{"formula": "Ga2GeSe", "sg": "I-42d", "xc": "r2SCAN+D3(BJ)", "volume [Å³/atom]": 23.5}
{"formula": "Ba4Y4Sb3As", "sg": "Amm2", "xc": "PBEsol", "volume [Å³/atom]": 33.3}
{"formula": "LiLaRhSi2", "sg": "F222", "xc": "PBEsol", "remark": "doubtful: it relaxed to a cell whose proportions differ from the given one's by over 8%", "volume [Å³/atom]": 17.4}
{"formula": "ScPd6Ga2", "sg": "C2/m", "xc": "PBEsol", "volume [Å³/atom]": 15.0}
{"formula": "SrMgAu2Ge2", "sg": "P-3m1", "xc": "LDA", "volume [Å³/atom]": 20.2}
{"formula": "Fe3Co3Pt2Ni2", "sg": "P4mm", "xc": "PBEsol", "volume [Å³/atom]": 11.7}
{"formula": "Cr3C2", "sg": "Cmcm", "xc": "r2SCAN", "volume [Å³/atom]": 8.8, "observed": "Cr3C2 (Pnma): volume 8.98 Å³/atom (diffraction)"}
{"formula": "TiHf2TaSe8", "sg": "P2/m", "xc": "rVV10", "volume [Å³/atom]": 24.3}